Computed values

* tetragonal LaYNb4Ru6 intermetallic (space group I4/mmm, no. 139): MACE-MPA-0 (machine-learned potential) shear modulus (Hill average) 46.53 GPa, Young's modulus (Hill average) 126.5 GPa, highest zone-centre vibration of the computed cell 205.3 cm⁻¹, energy of mixing from YNb2Ru3 and LaNb2Ru3 in the P4/mmm structure 10.98 meV/atom, Poisson's ratio (Hill average) 0.359, longitudinal speed of sound in a polycrystal 4.775 km/s
* orthorhombic indium gallium aluminum antimonide InGa3Al2Sb6 (space group Pmm2, no. 25): PBEsol shear modulus (Hill average) 28.19 GPa, Young's modulus (Hill average) 71.40 GPa, Poisson's ratio (Hill average) 0.266, Vickers hardness (empirical estimate) 4.257 GPa, longitudinal speed of sound in a polycrystal 4.145 km/s
* Cs5CuAs2 (space group R-3m): PET-OMat-S (machine-learned potential) shear modulus (Hill average) 4.42 GPa, Young's modulus (Hill average) 11.96 GPa, elastic constant C11 23.56 GPa, elastic constant C12 12.35 GPa, elastic constant C13 4.61 GPa, elastic constant C33 32.25 GPa
* hexagonal Mo4AuC2As (space group P-6m2, no. 187): PET-OMat-S (machine-learned potential) shear modulus (Hill average) 71.02 GPa, Young's modulus (Hill average) 189.7 GPa, elastic constant C11 275.6 GPa, elastic constant C12 125.9 GPa, elastic constant C13 164.4 GPa, elastic constant C33 272.8 GPa
* chalcopyrite CdSiAs2: PET-OMAD-S (machine-learned potential) shear modulus (Hill average) 31.25 GPa, Young's modulus (Hill average) 80.83 GPa, elastic constant C11 96.34 GPa, elastic constant C12 51.98 GPa, elastic constant C13 51.07 GPa, elastic constant C33 86.51 GPa
* Cd4SSe2Te (space group Cmmm): r2SCAN shear modulus (Hill average) 30.32 GPa, Young's modulus (Hill average) 79.08 GPa, Poisson's ratio (Hill average) 0.304, longitudinal speed of sound in a polycrystal 3.990 km/s, transverse speed of sound in a polycrystal 2.117 km/s, elastic Debye temperature 245.8 K
* InAs (space group P42/mnm): PET-OMAD-S (machine-learned potential) shear modulus (Hill average) 14.72 GPa, Young's modulus (Hill average) 40.15 GPa, elastic constant C11 57.53 GPa, elastic constant C12 47.45 GPa, elastic constant C13 35.61 GPa, elastic constant C33 92.37 GPa [lab value: InAs (F-43m): shear modulus 29.5 GPa (isotropic average of measured elastic constants), Young's modulus 74 GPa]
* rhombohedral cesium potassium silver antimonide CsK2Ag3Sb2 (space group R-3m, no. 166): PBEsol shear modulus (Hill average) 12.32 GPa, Young's modulus (Hill average) 31.05 GPa, elastic constant C11 37.06 GPa, elastic constant C12 13.15 GPa, elastic constant C13 14.54 GPa
* tetragonal HfPdAl2 intermetallic (space group P4/mmm, no. 123): SevenNet-0 (machine-learned potential) shear modulus (Hill average) 46.02 GPa, Young's modulus (Hill average) 123.7 GPa, elastic constant C11 171.0 GPa, elastic constant C12 109.0 GPa, elastic constant C13 114.4 GPa, elastic constant C33 169.7 GPa
* tetragonal lutetium scandium indium oxide Lu2ScInO (space group P4/mmm, no. 123): MACE-MPA-0 (machine-learned potential) shear modulus (Hill average) 57.94 GPa, Young's modulus (Hill average) 141.3 GPa, elastic constant C11 135.1 GPa, elastic constant C12 44.37 GPa, elastic constant C13 62.71 GPa, elastic constant C33 152.2 GPa
* NaCaInF6 (space group P3): SevenNet-0 (machine-learned potential) shear modulus (Hill average) 35.91 GPa, Young's modulus (Hill average) 94.03 GPa, elastic constant C11 132.2 GPa, elastic constant C12 54.43 GPa, elastic constant C13 60.54 GPa, elastic constant C33 123.0 GPa
* cubic MgTiRhTl intermetallic (space group F-43m, no. 216): PET-OMat-S+D3(BJ) (machine-learned potential) shear modulus (Hill average) 25.45 GPa, Young's modulus (Hill average) 71.58 GPa, elastic constant C11 136.8 GPa, elastic constant C12 122.6 GPa, elastic constant C44 55.45 GPa, Poisson's ratio (Hill average) 0.406
* rhombohedral GeBiTe3 (space group R-3, no. 148): PET-OMat-S+D3(BJ) (machine-learned potential) shear modulus (Hill average) 13.22 GPa, Young's modulus (Hill average) 33.80 GPa, elastic constant C11 53.40 GPa, elastic constant C12 15.80 GPa, elastic constant C13 17.50 GPa, elastic constant C33 29.34 GPa
* Zr3V3Au2 (space group R32): PET-OMat-S (machine-learned potential) shear modulus (Hill average) 54.03 GPa, Young's modulus (Hill average) 141.4 GPa, highest zone-centre vibration of the computed cell 269.7 cm⁻¹, energy of mixing from V3Au and Zr3Au in the Pm-3n structure 65.61 meV/atom, Poisson's ratio (Hill average) 0.309, longitudinal speed of sound in a polycrystal 4.544 km/s
* TiOs2Sn (space group Fm-3m): SevenNet-l3i5 (machine-learned potential) shear modulus (Hill average) 30.18 GPa, Young's modulus (Hill average) 87.05 GPa, elastic constant C11 263.1 GPa, elastic constant C12 244.8 GPa, elastic constant C44 63.31 GPa, Poisson's ratio (Hill average) 0.442
* Lu2SnN (space group R-3m): SevenNet-l3i5 (machine-learned potential) shear modulus (Hill average) 49.88 GPa, Young's modulus (Hill average) 132.7 GPa, elastic constant C11 188.4 GPa, elastic constant C12 95.08 GPa, elastic constant C13 98.71 GPa, elastic constant C33 216.7 GPa